When Sn2GeSiO8 in Pm, monoclinic ((001) in-plane biaxial strain of -1.5%) is calculated with PBEsol, the direction-averaged hole mass mh (harmonic mean) is 1.784 mₑ, the energy relative to the unstrained structure is 4.564 meV atom⁻¹ and the ⟨σ∥⟩ (tension positive) is -4.485 GPa.
We ran PBE on Zn4CuFe3 in Im-3m, cubic (remark: not the ground state) and found that its net magnetization is 0.0 μ_B/atom.
We ran PET-MAD-S 1.6 (machine-learned potential) on CuAlAs2P2 in C2 (-0.5% biaxial strain in the (001) plane) and found that its energy relative to the unstrained structure is 0.460 meV atom⁻¹ and its ⟨σ∥⟩ (tension positive) is -0.764 GPa.
We ran LDA on AgTi2 in I4/mmm, tetragonal (+1.5% [110] uniaxial strain) and found that its softest optical mode frequency at q = 0 (negative if unstable) is 131.6 cm⁻¹.
We ran optB88-vdW on SnGeSi2O8 in Imm2, orthorhombic (+1.5% [010] uniaxial strain, lateral dimensions fixed) and found that its me* is 0.27 mₑ.
When Al4Cu3Ni in Pmmm, orthorhombic (+2.4% [100] uniaxial strain) is calculated with PW91 (remark: doubtful: the k-mesh, or the interpolation on it, may be too coarse), the density of states within about 0.2 eV of the Fermi energy is 0.220 states/eV per atom.
We ran PBEsol on Sn2Si5 in R3m, rhombohedral and found that its cell volume per atom is 24 Å^3/atom.
We ran PBEsol on RuSi in P213 (on the lattice of FeSi) and found that its ⟨dNN⟩ is 2.282 Å and its avg. NN distance at the Ru site (13 neighbors) is 2.521 Å.
When ScBiO3 in Pnma, orthorhombic is calculated with r²SCAN, the cell volume per atom is 13 Å^3/atom. Measurements on ScBiO3 (C2) find a volume of 13.73 Å³/atom (diffraction).
We ran PBEsol on wurtzite AlSb and found that its cell volume per atom is 29 Å^3/atom. In experiments on AlSb (F-43m), the volume is 28.86 Å³/atom (diffraction).
When matlockite-type BiOCl (+1% [001] uniaxial strain) is calculated with PBE+D3(BJ), the energy relative to the unstrained structure is 0.117 meV atom⁻¹ and the uniaxial stress (+ tensile, − compressive) is 0.363 GPa.
We ran PBE0@PBE on Cs6OCl4 in R-3c, rhombohedral (+0.8% [11-20] uniaxial strain) and found that its calculated min. direct gap is 4.450 eV.